According to DFT (PBEsol), TaVO5 [I4mm] has a volume per atom of 17 Å^3/atom. Experimentally, TaVO5 (Pnma) has a volume of 16.19 Å³/atom (diffraction).
At the r2SCAN meta-GGA level, ScAl₃C₃ [P6₃/mmc, No. 194] shows a volume per atom of 12 Å^3/atom. Measurements on it find a volume of 11.68 Å³/atom (diffraction).
At the MACE-MPA-0 (machine-learned potential) level, tetragonal WO₃ [P4/ncc, No. 130] shows a volume per atom of 14 Å^3/atom. Experiment gives it a volume of 13.74 Å³/atom (diffraction).
According to rVV10, wurtzite GaP [P6₃mc, No. 186] (uniaxial strain ∥ [112̄0]: +2.4%) has a volume per atom of 21 Å^3/atom. Experimentally, unstrained GaP (F-43m) has a volume of 20.24 Å³/atom (diffraction).
According to rev-vdW-DF2, HfZr2S6 [P-3m1] has a volume per atom of 19 Å^3/atom.
At the Stillinger-Weber (force field) level, CdZnSeTe [R3m, No. 160] shows a volume per atom of 28 Å^3/atom.
At the DFT (PBEsol) level, skutterudite LaRu₄As₁₂ shows a volume per atom of 18 Å^3/atom.
At the r2SCAN meta-GGA level, Li2MgSn [P63/mmc] shows a volume per atom of 22 Å^3/atom.
According to DFT (PBE), Hf [Fm3̄m, No. 225] has a volume per atom of 23 Å^3/atom. When Hf (P63/mmc) is measured, the volume is 22.35 Å³/atom (diffraction).
According to RPBE, YTaO₄ [P4̄m2, No. 115] has a volume per atom of 12 Å^3/atom. Experimentally, YTaO4 (P2/c) has a volume of 12.25 Å³/atom (diffraction).
At the GFN1-xTB (tight binding) level, W₄Se₇Te [Pm, No. 6] shows a volume per atom of 19 Å^3/atom.
At the DFT (PBE) level, TiNb [Cmmm, No. 65] ((010) biaxial strain, ε = +3%) shows a volume per atom of 18 Å^3/atom.
At the r2SCAN meta-GGA level, Lu₃ScS₄ [Pm3̄m, No. 221] shows a volume per atom of 19 Å^3/atom.
At the r2SCAN+D3(BJ) level, Al₂SeS [R3m, No. 160] shows a volume per atom of 23 Å^3/atom.
At the DFT (PBE) level, In₂GaAlSb₄ [Cm, No. 8] ((001) biaxial strain, ε = +3%) shows a volume per atom of 34 Å^3/atom.
At the r2SCAN meta-GGA level, WRe [Cmmm, No. 65] ((100) biaxial strain, ε = -1%) shows a volume per atom of 15 Å^3/atom.
According to DFT (PBEsol), Au₂ZnSnSe₄ [I4̄2m, No. 121] has a volume per atom of 26 Å^3/atom.
According to Stillinger-Weber (force field), Cd2SSe [P3m1] has a volume per atom of 26 Å^3/atom.
According to PBEsol+D3(BJ), In3GaP4 [R3m] has a volume per atom of 24 Å^3/atom.
At the DFT (PBEsol) level, LaGe2TaO6 [P4/mmm] shows a volume per atom of 15 Å^3/atom.
According to WC, PbSiGeC [R3m, No. 160] has a volume per atom of 20 Å^3/atom.
According to r2SCAN meta-GGA, Ag₃IBr₂ [P3̄m1, No. 164] has a volume per atom of 26 Å^3/atom.
At the PBE+D3(BJ) level, VNbSe4 [P-6m2] (+0.8% biaxial strain in the (0001) plane) shows a volume per atom of 20 Å^3/atom.
According to rigid-ion Morse (force field), BaSrTi₂O₆ [P4/mmm, No. 123] (uniaxial strain ∥ [001]: +0.5%) has a volume per atom of 12 Å^3/atom.
At the DFT-LDA level, MnFe [Pm3̄m, No. 221] shows a volume per atom of 10 Å^3/atom.
At the DFT (PBE) level, CdSnAs₂ [R3̄m, No. 166] shows a volume per atom of 23 Å^3/atom.
At the PET-OMat-S (machine-learned potential) level, Ga3NPAs [P3m1] shows a volume per atom of 19 Å^3/atom.
According to PBE+U, Ba₂CoB₂O₆ [C2/m, No. 12] has a volume per atom of 13 Å^3/atom.
At the revPBE level, Mg₂ZnO₃ [Immm, No. 71] ((010) biaxial strain, ε = -2%) shows a volume per atom of 10 Å^3/atom.
According to PBE+U, LiEuSn [P63mc] has a volume per atom of 28 Å^3/atom.
According to rSCAN, ZrB₁₂ [Fm3̄m, No. 225] has a volume per atom of 8 Å^3/atom. Experiment gives ZrB12 (Fm-3m) a volume of 7.82 Å³/atom (293 K, diffraction).
At the SevenNet-0 (machine-learned potential) level, YRe₂SiC [Cmcm, No. 63] ((001) biaxial strain, ε = -2%) shows a volume per atom of 16 Å^3/atom.